DFT results

Compound & Space group & System & expt. & Functional & Remark & Result \\
\hline
hexagonal Mg$_3$Y$_3$Cu$_2$Ga & P$\bar{6}$2m & (10$\bar{1}$0) surface plane, slab thickness = 6.4 Å & - & HISS & doubtful: it includes the strain energy of another functional's geometry & surface energy 1.28 J m-2 \\
rhombohedral CsBiSSe & R3m & - & - & MACE-MPA-0 (machine-learned potential) & - & elastic stiffness coefficient c$_{44}$ 17.51 GPa; Hill-averaged Poisson ratio 0.278; speed of sound (longitudinal, polycrystalline) 3.138 km s⁻¹; transverse elastic wave velocity in the polycrystal 1.739 km s⁻¹; Debye temperature from elastic constants 178.9 K \\
SrTaIr2Al & I-4m2 & Zn substituting for Al, 1 in 5 & - & PBEsol & - & ΔE$_{sub}$ 0.99 eV \\
AgHg2GaTe4 & I-42m & Tl substituting for Hg, 1 in 8 & - & HSE06 & - & calculated widest band gap in the vicinity of the Fermi level 0.220 eV \\
trigonal YGaN$_2$ & P3m1 & (11$\bar{2}$0) surface plane, slab thickness = 5.3 Å & - & rVV10 & - & VBM depth below vacuum 3.96 eV \\
MgB4 & Pnma & Lu substituting for Mg, 1 in 8 & - & PET-OMAD-S (machine-learned potential) & - & ΔE$_{sub}$ -1.00 eV \\
LaV2Si2C & P4/mmm & Pb substituting for Si, 1 in 8 & - & HSE06 & - & DOS within ~0.4 eV of E$_F$ 0.394 states/eV per atom \\
cubic CuAuSn & F$\bar{4}$3m & Sn$_\text{Au}$[0] center, cell size N$_{atoms}$ = 24 & - & HSE06 & - & DOS within ~0.4 eV of E$_F$ 0.313 states/eV per atom \\
orthorhombic LaAuOS & Cmme & La$_\text{Au}$[0] center, cell size N$_{atoms}$ = 32 & - & PBEsol & - & calculated HOMO-LUMO energy gap ΔE$_{HL}$ 0.387 eV \\
monoclinic CaLa$_2$Ni$_4$Ga$_2$ & C2/m & (010) surface plane, slab thickness = 6.2 Å & - & r2SCAN & - & DOS within ~0.2 eV of E$_F$ 0.761 states/eV per atom \\
Zr$_3$TaSe$_8$ & - & ultrathin sheet & - & r2SCAN & - & unit-cell edge length a 3.724 Å; unit cell dimension b 12.93 Å; vertical height h between the lowest and highest atoms 3.211 Å \\
Ti3MoN2 & C2/m & (100) surface, 8.5 Å film & - & HSE06 & - & vacuum work function 3.22 eV \\
tetragonal U$_2$Pt$_2$In & P4/mbm & (100) surface plane, slab thickness = 3.8 Å & - & r2SCAN & not the ground state & vacuum work function 3.42 eV \\
orthorhombic SrAu$_2$SiSe$_4$ & I222 & (010) surface plane, slab thickness = 15.4 Å & - & HISS & doubtful: it includes the strain energy of another functional's geometry & surface energy 0.37 J m-2 \\
orthorhombic Ca$_2$RhPt$_3$Si$_4$ & C222 & Sr$_\text{Ca}$ center, 1 in every 6 substituted & - & PBEsol & - & DOS within ~0.4 eV of E$_F$ 0.399 states/eV per atom \\
YCuO3 & Pbcm & (010) surface, 6.1 Å film & - & r2SCAN+rVV10 & - & surface energy 1.37 J m-2 \\
Fe2SiGe & P4/mmm & - & - & LDA & doubtful & DOS within ~0.4 eV of E$_F$ 0.538 states/eV per atom \\
orthorhombic Pb$_7$Se$_4$Te$_3$ & Immm & H$_\text{i}$[0] center, cell size N$_{atoms}$ = 28 & - & r2SCAN & - & maximum displacement of a host atom from its unrelaxed position 0.424 Å \\
Cd4HgTe5 & I-4m2 & (100) surface, 4.6 Å film & bulk Cd4HgTe5 (alloy, F-43m): band gap = 1.05 eV (300 K, optical transmission) & HSE06 & - & calculated energy band gap 2.34 eV \\
Mg4RhNi & I422 & - & - & PBEsol & - & bulk modulus B 68 GPa \\
tetragonal Pt$_2$ZnGa$_2$ & P4/mbm & (100) surface plane, slab thickness = 3.5 Å & - & PBEsol & - & vacuum work function 4.58 eV \\
orthorhombic PdAg$_2$ & Pnma & (001) surface plane, slab thickness = 9.1 Å & - & PBEsol & doubtful & vacuum work function 4.69 eV \\
monoclinic ordered Mg$_{0.5}$Hg$_{0.5}$S & Cm & - & - & HSE06 & - & calculated lowest direct bandgap 2.043 eV \\
orthorhombic Co$_3$Si & Cmcm & (100) surface plane, slab thickness = 9.3 Å & - & BLYP & doubtful: it includes the strain energy of another functional's geometry & surface energy 2.17 J m-2 \\